[LAK] orthorhombic GaH3 in Immm: density of states within about 0.2 eV of the Fermi energy = 0.089 states/eV per atom
[WC] trigonal BaSi2 in P-3m1, +2.4% uniaxial strain along [0001]: density of states within about 0.2 eV of the Fermi energy = 0.341 states/eV per atom, Fermi velocity averaged over the Fermi surface = 5.782 10⁵ m/s, energy relative to the unstrained structure = 2.526 meV per atom, applied uniaxial stress (σ > 0 for tension) = 1.397 GPa
[WC] cubic Cu3Pt in Pm-3m, +1% [110] uniaxial strain: density of states within about 0.2 eV of the Fermi energy = 0.480 states/eV per atom, Fermi velocity averaged over the Fermi surface = 5.591 10⁵ m/s
[PBEsol] tetragonal CrO in P4_2/mmc (remark: not the ground state): density of states within about 0.2 eV of the Fermi energy = 0.603 states/eV per atom, Fermi velocity averaged over the Fermi surface = 2.743 10⁵ m/s, spin polarization around the Fermi energy = 42.70 %, largest atomic spin magnetic moment = 2.522 μB
[r2SCAN-L] cubic InAuLaSr in F-43m: density of states within about 0.2 eV of the Fermi energy = 0.759 states/eV per atom, Fermi velocity averaged over the Fermi surface = 4.118 10⁵ m/s
[WC] orthorhombic SnV5 in Cmmm: density of states within about 0.2 eV of the Fermi energy = 0.950 states/eV per atom
[LDA] ZrHf3Al2C2 in P3m1, on the lattice of ZrNb3Al2C2: density of states within about 0.2 eV of the Fermi energy = 0.388 states/eV per atom
[r2SCAN+D4] tetragonal KS8 in I4/mmm: density of states within about 0.2 eV of the Fermi energy = 0.517 states/eV per atom
[HISS+SOC] LaYAg2 in P4/mmm: density of states within about 0.2 eV of the Fermi energy = 0.566 states/eV per atom, Fermi velocity averaged over the Fermi surface = 5.836 10⁵ m/s
[PBEsol] rock-salt TaC in Fm-3m, -0.8% (110) biaxial strain: density of states within about 0.2 eV of the Fermi energy = 0.306 states/eV per atom, Fermi velocity averaged over the Fermi surface = 9.624 10⁵ m/s, ħω_p (directional average) = 8.358 eV, (ρλ)_avg over directions = 6.900 10⁻¹⁶ Ω m², energy relative to the unstrained structure = 2.914 meV per atom, mean in-plane normal stress in the tension-positive convention = -5.542 GPa [expt.: unstrained TaC (Fm-3m): plasma energy = 7.9 eV (fit to optical phase data)]
[PBEsol] tetragonal Ru3Ti2Hf in P4/mmm: density of states within about 0.2 eV of the Fermi energy = 0.247 states/eV per atom, isotropic shear modulus μ (Hill approximation) = 106.8 GPa, Young's modulus E in the Hill approximation = 276.6 GPa, elastic stiffness c11 = 418.6 GPa, elastic stiffness c12 = 120.0 GPa, elastic stiffness c13 = 132.5 GPa
[HSE06] V4GaGeC2 in P-6m2: density of states within about 0.2 eV of the Fermi energy = 0.303 states/eV per atom, isotropic shear modulus μ (Hill approximation) = 124.4 GPa, Young's modulus E in the Hill approximation = 311.3 GPa, elastic stiffness c11 = 339.5 GPa, elastic stiffness c12 = 109.5 GPa, elastic stiffness c13 = 163.9 GPa